Computed values

rSCAN predicts that NiAuAg2In2 (P3m1) has a density of states within about 0.2 eV of the Fermi level of 0.281 states/eV per atom.
PBE predicts that SrAl2ZrO6 (Imm2) (+0.8% equibiaxial strain in (001)) has a volume of 10.7 Å³/atom.
PBE gives Sc4Fe7Ge6 (Im-3m) a largest spin moment on one atom of 1.690 μB.
PBE predicts that ZrWN2 (P-6m2) (remark: doubtful: it includes the strain energy of another functional's geometry) has a formation energy of -0.74 eV/atom.
PBEsol predicts that MnCoAl2 (P4/mmm) has a lattice constant a of 4.075 Å, a lattice constant c of 2.835 Å, a density of 5.921 g/cm³, a mean distance to the nearest neighbour of 2.482 Å, a shortest distance from Al to its first shell of neighbours of 2.482 Å and a longest distance from Al to its first shell of neighbours of 2.482 Å.
PBEsol gives SnGeSi2O8 (Cmmm) (at 5 GPa) a volume of 9.1 Å³/atom.
WC gives CuInSe2 (P-4m2) (-1% biaxial strain in the (001) plane) a lowest optical phonon at the zone centre (negative if imaginary) of 48.80 cm⁻¹.
PBEsol predicts that 2H-carborundum (-1.5% uniaxial strain parallel to [11-20]) has a calculated band gap of 1.95 eV. Measurements on unstrained SiC (2H, P63mc) find a band gap of 3.2 eV.
LDA gives In3GaSe4 (I-42m) (+0.5% biaxial strain in the (001) plane) a strain normal to the (001) plane of -0.261 %.
HSE03 predicts that a freestanding sheet of germanium(II) telluride (isotropic in-plane strain of +1%) has an ionization potential of 4.26 eV.
r2SCAN predicts that BaNi2P2 (I4/mmm) (+2% biaxial strain in the (001) plane, other dimensions held) has a density of states within about 0.2 eV of the Fermi level of 0.685 states/eV per atom.
PET-OMat-S (machine-learned potential) predicts that tetragonal strontium magnesium tungstate has a volume of 12.9 Å³/atom.
SevenNet-0 (machine-learned potential) predicts that La2YLuO6 (Pm) has a formation energy of -3.49 eV/atom.
MACE-MPA-0 (machine-learned potential) gives YNbN2S (P-6m2) (+0.5% uniaxial strain parallel to [0001]) an energy relative to the unstrained cell of 0.177 meV/atom and a uniaxial stress, positive in tension of 0.739 GPa.
PBE+U predicts that Mg2CdZnO4 (R3m) has a calculated smallest direct gap of 1.539 eV.
PBEsol predicts that a freestanding sheet of molybdic anhydride (isotropic in-plane strain of +1%) has an energy relative to the unstrained cell of 1.562 meV/atom and a mean in-plane stress, positive in tension of 1.596 N/m.
r2SCAN+D3(BJ) predicts that Na (Im-3m) has a volume of 34.7 Å³/atom. As measured, Na (Im-3m) has a volume of 37.71 Å³/atom (5 K, diffraction).
r2SCAN gives NiPdGe2 (Pmn21) (-1.5% equibiaxial strain in (001)) a lattice constant a of 3.467 Å, a lattice constant b of 5.474 Å, a lattice constant c of 6.157 Å, a density of 8.821 g/cm³, a mean distance to the nearest neighbour of 2.407 Å and a shortest distance from Ni to its first shell of neighbours of 2.420 Å.
PBE gives MgY2Te4 (P-6m2) a lowest optical phonon at the zone centre (negative if imaginary) of 30.05 cm⁻¹.
PW91 gives Mo6CoIr (Pm-3) (+0.75% equibiaxial strain in (111)) a density of states within about 0.2 eV of the Fermi level of 1.257 states/eV per atom, a spin polarisation near the Fermi level of -10.79 % and a largest spin moment on one atom of 1.151 μB.
PBEsol predicts that zirconium(III) nitride (P63/mmc) (-4.5% equibiaxial strain in (0001)) has a lowest optical phonon at the zone centre (negative if imaginary) of 197.3 cm⁻¹.
PBEsol predicts that InGaAlSb3 (P3m1) (remark: without LO-TO splitting) has a highest zone-center phonon of 313 cm-1.
HSE06 gives ordered InP0.5As0.5 (P-4m2) (under +2.25% shear between [001] and [100]) (remark: doubtful: the step to a band edge, which was taken from another method's bands, may not hold here) a calculated smallest direct gap of 0.644 eV.
PBEsol gives KYF4 (R-3m) (remark: without LO-TO splitting) a highest zone-center phonon of 450 cm-1.
r2SCAN gives TiYAl2O6 (P4/mmm) (on the lattice of LuYAl2O6) a density of states within about 0.2 eV of the Fermi level of 0.134 states/eV per atom, a spin polarisation near the Fermi level of 100 % and a largest spin moment on one atom of 1.078 μB.
PBEsol gives VCoSi (Amm2) a volume of 11.4 Å³/atom. Measurements on VCoSi (Pnma) find a volume of 12.23 Å³/atom (293 K, diffraction).
SevenNet-l3i5 (machine-learned potential) predicts that Cd3SiO (Pm-3m) has a bulk modulus of 65 GPa.
rev-vdW-DF2 gives LiPO2 (P4mm) a volume of 11.1 Å³/atom.
optB88-vdW gives Nb2AsP (Cc) a calculated band gap of 0.00 eV.
PBEsol predicts that ordered Ge1.5Sn1.5N4 (R-3m) (+1% equibiaxial strain in (11-20)) has a strain normal to the (11-20) plane of -0.487 %.
HSE06@PBE gives Hf3GeO8 (Pmm2) (at 12 GPa) a calculated band gap of 3.88 eV.
MACE-MPA-0 (machine-learned potential) predicts that ScAl3O6 (R3) (+1.2% uniaxial strain parallel to [0001]) has a volume of 9.5 Å³/atom.